Calculated properties

crystal	symmetry	theory	result	expt.
In3Pt4Rb3	Cmmm	r2SCAN	net moment 0.00 μB per atom	-
Li6SiS4I2	P1	r2SCAN	energy of formation -1.33 eV per atom	-
Ti2MnGeO6	R3	r2SCAN+U	net moment 0.00 μB per atom	-
Al2SbAsTe6	Pm	r2SCAN+D3	volume 31.9 Å³ per atom	-
α-Al4SiC4	-	r2SCAN	calculated least direct gap 2.16 eV	smallest direct gap = 3.2 eV (hexagonal wurtzite-type Al4SiC4, phase modulated spectroscopic ellipsometry)
Ba3Fe7O15B	R3	r2SCAN	density 4.87 g/cm³; energy above competing phases 15 meV/atom; cohesive energy 5.52 eV/atom	-
SnCs2S3	C2/m	HSE06 with spin-orbit coupling	calculated band gap 3.52 eV	-
KB2O3F	P63	PBE	energy of formation -2.52 eV per atom	-
Ra2CsCl5	I4/mcm	HSE06	calculated least direct gap 6.42 eV	-
Ni4CoTh	R-3m	r2SCAN	density 10.52 g/cm³; energy above competing phases 13 meV/atom; cohesive energy 5.18 eV/atom; states at Fermi level 0.71 per eV per atom	-
ZnCsAs	Cmcm	r2SCAN+rVV10	net moment 0.00 μB per atom	-
hafnium oxide phosphate	C2/m	r2SCAN	energy of formation -3.12 eV per atom	-
chalcostibite copper antimony disulfide	-	r2SCAN+rVV10	net moment 0.00 μB per atom	-
MnOF	P21/c	r2SCAN+rVV10	density 4.47 g/cm³; energy above competing phases 44 meV/atom; cohesive energy 4.85 eV/atom	-
cesium tetraiodocadmate	Cmc21	HSE06	calculated band gap 4.05 eV	-
PtLuSi2	Immm	PBE	density 10.03 g/cm³; energy above competing phases -35 meV/atom; cohesive energy 5.62 eV/atom; states at Fermi level 0.24 per eV per atom	-
TcLiNF5	P-1	r2SCAN	density 3.17 g/cm³; cohesive energy 4.39 eV/atom	-
Sr2C2S	P4/nmm	r2SCAN	volume 22.7 Å³ per atom	-
PtCs6SeI2	P4/nmm	HSE06	calculated least direct gap 2.57 eV	-
CoNaCs3H6	R-3m	r2SCAN	density 3.11 g/cm³; cohesive energy 2.19 eV/atom; states at Fermi level 0.25 per eV per atom	-
Na3TlSiO4	P-1	r2SCAN	calculated least direct gap 3.11 eV	-
Ag2GeS3	Cmc21	r2SCAN	volume 22.4 Å³ per atom	volume = 22.06 Å³/atom (diffraction)
Rb2CoI4	P21/m	r2SCAN+U+rVV10	calculated band gap 2.44 eV	-
Bi2IrRhHf2	P-4m2	r2SCAN+rVV10	net moment 0.00 μB per atom	-